First-principles data

sillenite-type bismuth silicon oxide by r2SCAN -> theoretical VBM–CBM gap 2.9 eV; vs experiment: band gap 3.2 eV (single crystal)
antiperovskite Mg3AsN in Pm-3m by r²SCAN+rVV10 -> theoretical VBM–CBM gap 2.0 eV
trigonal rubidium hexafluorogermanate by r2SCAN -> theoretical VBM–CBM gap 7.2 eV
LuAl(BO3)2 in R-3 by PBE0 -> theoretical VBM–CBM gap 8.6 eV
Mg3Hg in I4/mmm by r2SCAN -> theoretical VBM–CBM gap 0.0 eV; vs experiment: Mg3Hg (hP8 (Na3As), P63/mmc): band gap 0 eV (a metal, no gap)
LiMgCd3P3 in Cm by HSE06 -> theoretical VBM–CBM gap 1.2 eV
YSI in Pmmn by HSE06 -> theoretical VBM–CBM gap 3.6 eV
KBaHg2Pb2 in P-6m2 by PBE -> theoretical VBM–CBM gap 0.0 eV
WTeO5 in P21 by HSE06 -> theoretical VBM–CBM gap 3.5 eV
silicon diselenide in P2_1/c by HSE06 -> theoretical VBM–CBM gap 3.1 eV; vs experiment: SiSe2 (phase not stated): band gap 2.4 eV
laitakarite (Bi4Se3) in R-3m by r²SCAN+rVV10 -> theoretical VBM–CBM gap 0.0 eV
Tl2HfF6 in Fm-3m by HSE06 -> theoretical VBM–CBM gap 6.0 eV
Pb2CdWO6 in R3 by HSE06 -> theoretical VBM–CBM gap 3.7 eV
GeSbTe2 in R-3m by r2SCAN -> theoretical VBM–CBM gap 0.0 eV
MgZn(SeCN)4 in P-1 by HSE06 -> theoretical VBM–CBM gap 4.1 eV
RaIF in P4/nmm by r2SCAN -> theoretical VBM–CBM gap 4.8 eV
beryllium chromate in I-4 by HSE06 -> theoretical VBM–CBM gap 4.0 eV
Cs2PbCl6 in Fm-3m by r²SCAN+rVV10 -> theoretical VBM–CBM gap 1.6 eV
BaPbBr3Cl in Pmn21 by HSE06 -> theoretical VBM–CBM gap 4.2 eV
Sb2O3 in R32 by HSE06 -> theoretical VBM–CBM gap 3.5 eV; vs experiment: Sb2O3 (phase not stated): band gap 4.2 eV
SrCa2Sc6O12 in P-3 by HSE06 -> theoretical VBM–CBM gap 4.5 eV
fergusonite yttrium niobate by G0W0 with spin-orbit coupling -> theoretical VBM–CBM gap 5.7 eV; vs experiment: band gap 4.1 eV
AlH3 in Pm-3m by HSE06 -> theoretical VBM–CBM gap 1.9 eV; vs experiment: AlH3 (R-3c): optical gap 3.72 eV (powder, UV-vis diffuse reflectance absorption edge)
KAs2O3I in R3m by HSE06 -> theoretical VBM–CBM gap 4.1 eV
molybdenum trioxide in I4mm by HSE06 -> theoretical VBM–CBM gap 0.9 eV; vs experiment: MoO3 (orthorhombic alpha-MoO3, Pnma): band gap 3.2 eV
rubidium dibromoiodide in P2_1/m by HSE06 -> theoretical VBM–CBM gap 2.8 eV
platinum dioxide in C2/m by HSE06 -> theoretical VBM–CBM gap 2.5 eV; vs experiment: PtO2 (P-3m1): band gap 1.3 eV (film, optical)
Ac4O5Te in P-3m1 by HSE06 -> theoretical VBM–CBM gap 1.9 eV
Re2SeS3 in P-1 by HSE06 with spin-orbit coupling -> theoretical VBM–CBM gap 1.6 eV
CsAuSe2 in P4/mbm by HSE06 -> theoretical VBM–CBM gap 1.7 eV
ZrPI in Pmmn by HSE06 -> theoretical VBM–CBM gap 0.5 eV
Sb2OF4 in Imm2 by HSE06 -> theoretical VBM–CBM gap 5.5 eV